DFT results

When Co₂Fe₄MnNi in I4/mmm is calculated with HSE (remark: doubtful: it includes the strain energy of another functional's geometry), the formation energy is -0.10 eV per atom.

When C₆H₅N₃OS in P2₁ (under 2 GPa) is calculated with HSE06+BSE, the EB of the lowest-lying direct exciton is 2.121 eV and the energy of the lowest optically active exciton is 2.559 eV.

We ran r²SCAN on AsNb in I4₁md and found that its density is 7.925 g/cm3, its average nearest-neighbour interatomic distance is 2.624 Å, its unit-cell edge length a is 3.456 Å, its unit cell dimension c is 11.77 Å and its As-site bond length averaged over the 6 nearest neighbours is 2.627 Å. As measured, it has a density of 7.93 g/cm³ (tetragonal) and a = 3.452, c = 11.68 Å (diffraction).

When C₁₀H₉BrClNO₂ in P2₁ (under 4 GPa) is calculated with HSE06+D3, the unit-cell edge length a is 5.602 Å, the lattice parameter b is 7.189 Å, the unit cell dimension c is 10.94 Å, the density is 2.200 g/cm3, the average nearest-neighbour interatomic distance is 1.189 Å and the d_min(C–first shell) is 1.078 Å. In experiments on C10H9BrClNO2 (P21), a = 5.928, b = 7.668, c = 11.353 Å (single crystal, 110 K, single-crystal X-ray diffraction, on the paper's own axes).

When ordered Hf₀.₅Zr₀.₂₅Ti₀.₂₅O₂ in C2/m (+1.5% biaxial strain parallel to (001)) is calculated with G0W0+BSE, the EB of the lowest-lying direct exciton is 0.598 eV and the refractive index at λ = 589 nm from the Bethe–Salpeter equation is 2.181.

When Co₆GeZn in P4/mmm (non-spin-polarized) is calculated with r²SCAN, the computed band gap Eg is 0.00 eV.

We ran PET-OMat-S (machine-learned potential) on Co₄FeSn₅ in P4/mmm and found that its compression modulus is 116 GPa.

We ran LDA on Mn₄Sb₃Sn in P6̄m2 (parallel spins) and found that its computed band gap Eg is 0.00 eV.

When In₂Si₅ in R3̄m is calculated with r²SCAN, the formation energy is 0.51 eV per atom.

When ScCuHf2N4 in Cmcm is calculated with GGA-PBEsol (remark: doubtful: the gap is so narrow that the bands may be inverted), the conduction-band effective mass is 0.46 m_e.

When ordered Mg₀.₂Hg₀.₄Zn₀.₄S in C222₁ is calculated with LDA (remark: doubtful: it includes the strain energy of another functional's geometry), the formation energy is -0.73 eV per atom.

We ran SCAN on ordered Ba₀.₅Ca₀.₅Mg₂As₂ in Cmmm and found that its optical transition energy (median) is 3.882 eV.

When MoFe3B4 in Pm is calculated with GGA-PBEsol, the cell volume per atom is 8.5 Å3/atom.

We ran HSE06+D3 on Al₆SSe₃Te₂ in P3m1 and found that its cell volume per atom is 26.7 Å3/atom.

When GeSi₅W₃ in I4mm is calculated with SevenNet-l3i5 (machine-learned potential), the second-order elastic constant C44 is 112.5 GPa and the Poisson's ratio from the Hill-averaged bulk and shear moduli is 0.309.

We ran HSE on Ba₄Ge₄MgSr₃ in Pm (+0.75% biaxial strain parallel to (001)) and found that its unit-cell edge length a is 8.580 Å, its lattice parameter b is 5.164 Å, its unit cell dimension c is 9.475 Å, its density is 4.460 g/cm3, its average nearest-neighbour interatomic distance is 3.230 Å and its d_min(Ge–first shell) is 2.924 Å.

We ran rSCAN on Zn5STe4 in I-4 and found that its formation energy is -0.63 eV per atom.

When Au₃NaTe₄Zr in Imm2 is calculated with HSE (remark: doubtful: it includes the strain energy of another functional's geometry), the ΔE vs. P4̄3m order is 66.89 meV atom⁻¹.

We ran PET-MAD-S 1.6 (machine-learned potential) on HfNbSi₂TaW in Amm2 and found that its vt (polycrystal) is 2.930 km/s and its Debye temperature from elastic constants is 383.9 K.

We ran MACE-MPA-0 (machine-learned potential) on CrMo₆Ta in C2/m (C2/m ordered phase) and found that its Voigt–Reuss–Hill shear modulus is 103.7 GPa, its Hill-averaged Young's modulus is 278.5 GPa, its highest zone-center phonon frequency of the computed cell is 249.6 1/cm, its ΔE vs. Cmmm order is -4.331 meV atom⁻¹, its Poisson's ratio from the Hill-averaged bulk and shear moduli is 0.342 and its polycrystalline P-wave velocity is 6.338 km/s.

When Rb2AgHoF6 in P4/mmm is calculated with SevenNet-0 (machine-learned potential), the Voigt–Reuss–Hill shear modulus is 13.91 GPa, the Hill-averaged Young's modulus is 36.77 GPa, the highest zone-center phonon frequency of the computed cell is 511.6 1/cm, the ΔE vs. I4/m order is 42.65 meV atom⁻¹, the Poisson's ratio from the Hill-averaged bulk and shear moduli is 0.322 and the polycrystalline P-wave velocity is 3.401 km/s.

When Ti2Nb3Co5 in P4/mmm is calculated with r²SCAN, the cell volume per atom is 13.4 Å3/atom.

We ran r²SCAN on PbMgSe2 in C2/m and found that its density is 6.449 g/cm3, its average nearest-neighbour interatomic distance is 2.846 Å, its unit-cell edge length a is 13.63 Å, its lattice parameter b is 4.106 Å, its unit cell dimension c is 7.297 Å and its lattice angle β of the conventional cell is 100.8 degrees.

We ran HSE on Al₅AsIn₂Sb₆ in R3m (-4.5% biaxial strain parallel to (0001)) and found that its unit-cell edge length a is 4.191 Å, its unit cell dimension c is 77.36 Å, its density is 4.952 g/cm3, its average nearest-neighbour interatomic distance is 2.612 Å, its d_min(As–first shell) is 2.528 Å and its distance from As to its farthest first-shell neighbor is 2.633 Å.